DFT results

MoO2 (space group Pbcn, #60) by r²SCAN → volume per atom 11 A^3/atom; vs measured: MoO2 (P21/c): volume 10.96 Å³/atom (diffraction)
Pb2Mg6Se7S (space group Cm, #8) by GGA-PBEsol (remark: doubtful: it relaxed to a cell whose proportions differ from the given one's by over 8%) → calculated direct band gap 1.761 eV